Computed values

Crystal; Space group; Case; Functional; Remark; Result; measured
CuCd2GaS4; I-4; -; DFT (r2SCAN); -; average electron effective mass 0.14 m0; -
NiB; P21/m; -; hybrid DFT (HSE06); -; volume per atom 7.8 Å3/atom; NiB (Cmcm): volume 8.02 Å³/atom (diffraction)
SrInGaSnO₆; R3; -; DFT (PBEsol); -; volume per atom 12.6 Å3/atom; -
ordered In₀.₅Al₀.₅P₀.₅As₀.₅; Pmm2; -; DFT (r2SCAN); without LO-TO splitting; highest phonon wavenumber at q = 0 (without LO–TO splitting) 413 cm⁻¹; -
ZrCoNiSi2; I-4m2; +2% uniaxial strain along [001]; PET-OMat-S (machine-learned potential); without LO-TO splitting; highest phonon wavenumber at q = 0 (without LO–TO splitting) 472 cm⁻¹; -
Cu3Au-type Ni₃Sn; -; -; PET-OMat-S (machine-learned potential); -; softest optical mode frequency at q = 0 (negative if unstable) 139.4 cm⁻¹; -
TiAuGa; F-43m; -; DFT (PBEsol); -; "softest optical mode frequency at q = 0 (negative if unstable) 181.9 cm⁻¹; refractive index difference n_e − n_o 0.000"; -
Pd₃InSnSe₂; R-3m; -; PET-OMat-S (machine-learned potential); -; volume per atom 20.6 Å3/atom; -
ZrSnPtS6; P3m1; +2.25% shear strain between [11-20] and [1-100]; r2SCAN+D3(BJ); -; softest optical mode frequency at q = 0 (negative if unstable) 24.28 cm⁻¹; -
BaPt2Al2; I4/mmm; -; hybrid DFT (HSE06); -; softest optical mode frequency at q = 0 (negative if unstable) 82.27 cm⁻¹; -
W₃Rh₅; Amm2; -; DFT (PBEsol); -; "Voigt–Reuss–Hill shear modulus 164.6 GPa; VRH Young's modulus 421.1 GPa; Poisson's ratio ν_H in the Hill approximation 0.280; polycrystalline longitudinal sound velocity 5.867 km/s; transverse acoustic velocity v_T in polycrystalline form 3.246 km/s; Θ_D (elastic) 444.9 K"; -
LiZrBi; P4/nmm; -; hybrid DFT (HSE06); without LO-TO splitting; highest phonon wavenumber at q = 0 (without LO–TO splitting) 290 cm⁻¹; -
LiSr₂O₆I; R-3; -; DFT (r2SCAN); -; volume per atom 12.4 Å3/atom; -
RbLi₂SbBr₆; R-3; -; optB88-vdW; -; calculated band gap 2.98 eV; -
Ga₄Se₃S₂; C2/m; -; hybrid DFT (HSE06); -; volume per atom 20.4 Å3/atom; -
α-MoB₂; -; -; vdW-DF3-opt1; -; volume per atom 8.7 Å3/atom; volume 8.36 Å³/atom (diffraction)
Ga₃InN₃As; P3m1; -; MACE-MPA-0 (machine-learned potential); doubtful: the cell is unstable against strain in DFT; "elastic stiffness coefficient c44 5.16 GPa; Poisson's ratio ν_H in the Hill approximation 0.286"; -
Na2CdSTe; P3m1; -; DFT (PBEsol); -; calculated band gap 1.33 eV; -
Ru3Ni3Ge2Si; P-62m; -; MACE-MPA-0 (machine-learned potential); without LO-TO splitting; highest phonon wavenumber at q = 0 (without LO–TO splitting) 376 cm⁻¹; -
Sc₄NiCu₃; P4/mmm; -; hybrid DFT (HSE06); -; DOS within ~0.2 eV of E_F 0.605 states/eV per atom; -
La₂MnZnN; P4/mmm; -; DFT (r2SCAN); -; "lattice constant a 5.289 Å; c 3.814 Å; ρ 6.415 g/cm3; avg. NN distance r_NN 2.473 Å"; -
InSbSSe₂; P3m1; +3% [11-20]/[1-100] shear strain; LAK; -; calculated minimum direct energy gap 0.945 eV; -
YPdAs; F-43m; on the lattice of YPdSb; M06; -; calculated band gap 0.88 eV; -
VCo₃Al₂; P4/mmm; -; SevenNet-0 (machine-learned potential); -; softest optical mode frequency at q = 0 (negative if unstable) 125.6 cm⁻¹; -
HfRuFeAl; F-43m; -; DFT (r2SCAN); -; "DOS within ~0.2 eV of E_F 0.943 states/eV per atom; average Fermi velocity 2.197 10⁵ m/s; spin polarisation near the Fermi level -85.61 %; maximum local spin moment 1.235 μB"; -
PtAu; P-3m1; -; DFT (PBEsol); -; "phonon contribution to the basal-plane electrical resistivity at 300 K 11.02 μΩ cm; phonon-limited electrical resistivity ρ_c at 300 K 12.14 μΩ cm; electron-phonon coupling constant λ 0.422; electron mean free path at 300 K 8.216 nm"; Au0.5Pt0.5 (alloy): resistivity 43.5 μΩ cm (quenched single-phase solid solution, approximate maximum near 50% Au)
SrInClBr₂; P2₁/m; ε_biax = +2.4% in the (001) plane; hybrid DFT (HSE06); -; calculated minimum direct energy gap 3.799 eV; -
LaRhP; I41md; -0.8% uniaxial strain along [110]; DFT (r2SCAN); -; calculated band gap 0.00 eV; unstrained LaRhP (I41md): band gap 0 eV (a metal, no gap)
Pd₃Sn; Pmmn; -; DFT (PBEsol); -; DOS within ~0.2 eV of E_F 0.378 states/eV per atom; -
Nb₂Ni; I4/mcm; (100) in-plane biaxial strain of +2.4%, no out-of-plane cell relaxation; MACE-MPA-0 (machine-learned potential); -; softest optical mode frequency at q = 0 (negative if unstable) 89.02 cm⁻¹; -
CaHgO2; R-3m; -; MS2; -; calculated band gap 2.64 eV; -
B6AlP5As2; R3m; -; DFT (r2SCAN); -; volume per atom 13.2 Å3/atom; -